First-principles data

Within r²SCAN+rVV10, Cr2MgO4 (#63) is found to have an enthalpy of formation of -2.6 eV/atom. In experiments on Cr2MgO4 (Fd-3m), the formation enthalpy is -1784.1 kJ/mol (298 K).

Cu2CaBa2Tl2O8 (#139) was studied in r²SCAN+rVV10, where its enthalpy of formation equals -1.8 eV/atom.

seligmannite CuPbAsS3 was studied in LAK, where its enthalpy of formation equals -0.4 eV/atom.

Within LAK, chalcopyrite CuInSe2 (I-42d) is found to have an enthalpy of formation of -0.6 eV/atom. When it is measured, the formation enthalpy is -200 kJ/mol.

Within DFT (PBE), NaH3Se2O6 (#14) is found to have an enthalpy of formation of -1.0 eV/atom. Experiment gives it a formation enthalpy of -1316.6 kJ/mol, or -1.1372 eV/atom (single crystal, 298.15 K, solution/reaction calorimetry).

Within rev-vdW-DF2, K3SbS4 (#36) is found to have an enthalpy of formation of -1.0 eV/atom.

L12 Pt3Cr was studied in AM05, where its enthalpy of formation equals -0.2 eV/atom.

Within HSE06 hybrid DFT, rocksalt NaBr is found to have an enthalpy of formation of -1.7 eV/atom. As measured, NaBr (Fm-3m) has a formation enthalpy of -359.9 kJ/mol, or -1.865 eV/atom (298 K, thermochemical tables).

Within DFT-LDA, L21 SnMnPd2 is found to have an enthalpy of formation of -0.3 eV/atom.

Within revTPSS, Hg3Cs2I8 (#8) (remark: it relaxed far from the starting structure) is found to have an enthalpy of formation of -0.7 eV/atom.

Hg2Pt (#123) was studied in r²SCANh, where its enthalpy of formation equals -0.1 eV/atom. In experiments on it, the formation enthalpy is -5.5 kcal/mol, or -0.0795 eV/atom.

AuCu3-type In3Yb was studied in r2SCAN meta-GGA, where its enthalpy of formation equals -0.5 eV/atom.

Within vdW-DF-cx, C15 Rh2Sm is found to have an enthalpy of formation of -0.7 eV/atom. In experiments on it, the formation enthalpy is -196.5 kJ/mol (direct synthesis calorimetry at 1273 K).

carlinite (Tl2S) was studied in BEEF-vdW, where its enthalpy of formation equals -0.4 eV/atom. As measured, Tl2S (R-3) has a formation enthalpy of -22.7 kcal/mol (298 K).

Within PBE+D3, CdI2-type VCl2 (P-3m1) is found to have an enthalpy of formation of -1.3 eV/atom. Experimentally, VCl2 (P-3m1) has a formation enthalpy of -110 kcal/mol (CdI2 type, 298 K).

Within revTPSS, C15 Fe2Y (#227) is found to have an enthalpy of formation of 0.0 eV/atom.

InAs was studied in HSEsol, where its enthalpy of formation equals -0.3 eV/atom. In experiments on InAs (F-43m), the formation enthalpy is -57.7 kJ/mol (zincblende, 300 K).

Within DFT (PBE), Heusler AlTaNi2 is found to have an enthalpy of formation of -0.5 eV/atom.

Within r²SCAN0, orthorhombic CaCl2 (#58) is found to have an enthalpy of formation of -2.8 eV/atom. As measured, it has a formation enthalpy of -2.747 eV/atom (298.15 K).

Within LAK, Au3Ho (#59) is found to have an enthalpy of formation of -0.7 eV/atom.

Sn2Rh (#140) was studied in PET-MAD (a learned potential that was trained on r²SCAN), at its own relaxed structure and not DFT's, where its enthalpy of formation equals -0.4 eV/atom.

monoclinic GeP (#12) was studied in r2SCAN meta-GGA, where its enthalpy of formation equals 0.0 eV/atom. Experiment gives it a formation enthalpy of -21 kJ/mol, or -0.109 eV/atom (298.15 K).

Within DFT (PBE), Sn3HgCs2S8 (#19) is found to have an enthalpy of formation of -0.6 eV/atom.

Within HSE06 hybrid DFT, GaZr2 (#140) is found to have an enthalpy of formation of -0.5 eV/atom. In experiments on GaZr2 (I4/mcm), the formation enthalpy is -160 kJ/mol (give or take 0.022, by direct synthesis calorimetry).